Computed values

With DFT (PBEsol), we obtain for AlNi2Cu5 (space group C2/m) (at 15 GPa) a cell volume per atom of 10.5 Å3/atom.
With hybrid DFT (HSE06), we obtain for the rubidium iridium sulfide RbIrS2 (space group P-3m1) a cell volume per atom of 21.3 Å3/atom.
With DFT (r2SCAN), we obtain for SrLaScO4 (space group I4mm) a cell volume per atom of 14.6 Å3/atom.
With DFT (r2SCAN), we obtain for Sc3LaAs4Te4 (space group Pm) a cell volume per atom of 24.2 Å3/atom.
Calculations on Al7PAs4Sb2 (space group R3m) with DFT-LDA yield a cell volume per atom of 23.6 Å3/atom.
Calculations on antiferrodistortive strontium titanium oxide with WC yield a cell volume per atom of 11.8 Å3/atom. Experimentally, it has a volume of 11.84 Å³/atom (diffraction).
With DFT-LDA, we obtain for KTlCl2 (space group R-3m) a cell volume per atom of 28.9 Å3/atom.
With r2SCAN+D3(BJ), we obtain for CrIrTe (space group Cmcm) (at 4 GPa) a cell volume per atom of 18.6 Å3/atom.
Calculations on the Pt-Ni compound Pt7Ni5 (space group Pmm2) with DFT (r2SCAN) (remark: doubtful) yield a cell volume per atom of 13.7 Å3/atom.
With DFT-LDA, we obtain for stannic oxide (space group I-42d) (remark: doubtful: it relaxed to a cell whose proportions differ from the given one's by over 8%) a cell volume per atom of 20.6 Å3/atom. Experiment gives SnO2 (P42/mnm) a volume of 11.91 Å³/atom (diffraction).
Calculations on the U-Au compound UAu2 (space group Cmmm) ((001) biaxial strain, ε = +3%) with DFT (r2SCAN) yield a cell volume per atom of 21.5 Å3/atom. In experiments on unstrained UAu2 (P-3m1), the volume is 20.30 Å³/atom (diffraction).
With r2SCAN+D3(BJ), we obtain for HfZr2S3Se3 (space group Cm) (-0.8% biaxial strain in the (001) plane) a cell volume per atom of 23.7 Å3/atom.
With DFT (r2SCAN), we obtain for inverse Heusler AlCoMn2 (remark: doubtful) a cell volume per atom of 13.0 Å3/atom.
With OFR2, we obtain for BaMgO2 (space group P4/mmm) a cell volume per atom of 16.4 Å3/atom.
With r2SCAN+rVV10, we obtain for the Au-Al compound Au3Al (space group Immm) a cell volume per atom of 16.7 Å3/atom.
With rVV10, we obtain for C12H14N4O6Zn (space group P-1) a cell volume per atom of 9.4 Å3/atom. Measurements on it find a volume of 9.92 Å³/atom (293 K, diffraction).
With DFT (PBEsol), we obtain for the Ta-Zr-V-Bi compound Ta3Zr3VBi2 (space group P-62m) a cell volume per atom of 20.3 Å3/atom.
With PET-OMat-S (machine-learned potential), we obtain for trirutile VTa2O6 (remark: not the ground state) a cell volume per atom of 12.0 Å3/atom. In the lab, VTa2O6 (P42/mnm) shows a volume of 11.05 Å³/atom (diffraction).
Calculations on the titanium tin niobium selenide TiSn2NbSe8 (space group P3m1) ((0001) biaxial strain, ε = -2%) with rVV10 yield a cell volume per atom of 24.3 Å3/atom.
Calculations on CuZrP2 (space group P4/nmm) (at 6 GPa) with DFT-LDA yield a cell volume per atom of 13.8 Å3/atom.
Calculations on the Co-Pt-Ni-Al compound Co2Pt2Ni3Al7 (space group P4/mmm) ((001) biaxial strain, ε = +1%) with SevenNet-0 (machine-learned potential) yield a cell volume per atom of 12.8 Å3/atom.
With SevenNet-l3i5 (machine-learned potential), we obtain for TiNbMoCu (space group Pmmm) (+1% biaxial strain in the (001) plane) a cell volume per atom of 15.9 Å3/atom.
Calculations on the zirconium platinum silicide ZrPt2Si2 (space group I4/mmm) with SevenNet-l3i5 (machine-learned potential) yield a cell volume per atom of 16.3 Å3/atom.
Calculations on C18H4F4N4S4 (space group P-1) (at 4.5 gigapascals) with PET-MAD-S 1.6+D3(BJ) (machine-learned potential) yield a cell volume per atom of 10.0 Å3/atom. Measurements on C18H4F4N4S4 (P-1) at ambient pressure find a volume of 12.15 Å³/atom (93 K, diffraction).